DFT results

thoria (ThO2) (Fm-3m, no. 225), biaxially strained by +2% in the (001) plane
functional: PBEsol
remark: without LO-TO splitting
highest phonon wavenumber at q = 0 (without LO–TO splitting): 461 cm-1
lab value: ThO2 (Fm-3m): highest zone-centre phonon = 466 cm⁻¹ (by Raman spectroscopy, on a single crystal)

Sn2SO3 (R-3m, no. 166)
functional: MACE-MPA-0 (machine-learned potential)
remark: without LO-TO splitting
highest phonon wavenumber at q = 0 (without LO–TO splitting): 489 cm-1

MnBi2Te4 (R-3m, no. 166)
functional: PBE+D3(BJ)
remark: not the ground state
length of lattice vector a: 4.280 Å
length of lattice vector c: 40.42 Å
ρ_calc: 7.639 g/cc
mean NN distance: 2.973 Å
distance from manganese to the closest atom in its first coordination shell: 2.887 Å
maximum first-shell Mn–neighbour separation r_max: 2.887 Å
lab value: a = 4.328, c = 40.912 Å (single crystal, single-crystal X-ray diffraction)

ilmenite NaBiO3 (R-3)
functional: PBEsol
theoretical band gap: 1.28 eV
lab value: band gap = 2.6 eV

W4Se5Te3 (P3m1, no. 156)
functional: GLLB-SC
electron effective mass: 0.50 m₀

AlBN2 (R3m, no. 160), biaxially strained by -1% in the (0001) plane
functional: PBE
length of lattice vector a: 2.837 Å
length of lattice vector c: 14.11 Å
ρ_calc: 3.333 g/cc
mean NN distance: 1.644 Å
distance from aluminum to the closest atom in its first coordination shell: 1.804 Å
maximum first-shell Al–neighbour separation r_max: 1.888 Å

AlB3N3P (Cm, no. 8), under uniaxial strain of -0.5% in the [001] direction
functional: PET-OMat-S (machine-learned potential)
elastic strain energy: 0.206 meV per atom
uniaxial normal stress (compression negative): -1.574 GPa

ZrTi3O8 (P2, no. 3), +1.6% [001] uniaxial strain, lateral dimensions fixed
functional: r²SCAN
remark: doubtful
electron effective mass: 4.25 m₀